W3MoSe8 [Cmcm] by PBE+D3(BJ) -> computed band-gap energy 0.83 eV
wurtzite aluminium phosphide [#186], biaxial ε_∥ = +1%, (0001) plane by GW (G₀W₀@PBE) -> computed band-gap energy 2.71 eV; vs experimental value: unstrained AlP (F-43m): band gap = 2.45 eV (300 K)
cadmium tin diarsenide [#115] by DFT-PBE -> computed band-gap energy 0.00 eV; vs experimental value: CdSnAs2 (chalcopyrite, I-42d): band gap = 0.26 eV (0 K)
Mn₃BN₃ [#123], using the Zn₃BN₃ cell parameters by DFT-r2SCAN -> computed band-gap energy 0.00 eV
SnO2 [Fd-3m] by r²SCANh -> computed band-gap energy 3.39 eV; vs experimental value: SnO2 (tetragonal): band gap = 3.6 eV (bulk value)
mercuric telluride [#154], under 2 GPa by DFT (LDA) -> computed band-gap energy 0.40 eV; vs experimental value: HgTe (zincblende, F-43m) at ambient pressure: band gap = 0.0 eV (298 K, zero-gap, direct)
Hf3Cu4As2 [P-62m] by PW91+SOC -> computed band-gap energy 0.00 eV
TiTaS2Te2 [P-6m2], at 1 GPa by DFT (LDA) -> computed band-gap energy 0.00 eV
Ca₂Ni₆P₅ [#139], +1.5% [001] uniaxial strain by DFT-r2SCAN -> computed band-gap energy 0.00 eV
TiTaNbC3 [P3m1] by DFT (LDA) -> computed band-gap energy 0.00 eV
Ni₄AuAgSn₄ [#6] by WC -> computed band-gap energy 0.00 eV
Au₂Cu₂In₃Sn [#25], +1% biaxial strain parallel to (001), zero out-of-plane strain by optB88-vdW -> computed band-gap energy 0.00 eV
ordered Mg₀.₂₅Zn₀.₇₅O [#156], -3% [0001] uniaxial strain, lateral dimensions fixed by DFT-PBEsol -> computed band-gap energy 1.19 eV; vs experimental value: Mg0.25Zn0.75O (alloy, P63mc): band gap = 3.83 eV (film, optical absorption)
ordered MoS₀.₂₅Se₁.₇₅ [#156], biaxial ε_∥ = -2%, (0001) plane by GFN1-xTB (tight binding) -> computed band-gap energy 0.90 eV
CsRbPt₃S₄ [#42] by HSE06@PBE -> computed band-gap energy 2.55 eV
table salt [#194], wurtzite input cell by GW (G₀W₀@PBE) -> computed band-gap energy 7.72 eV; vs experimental value: NaCl (Fm-3m): band gap = 8.9 eV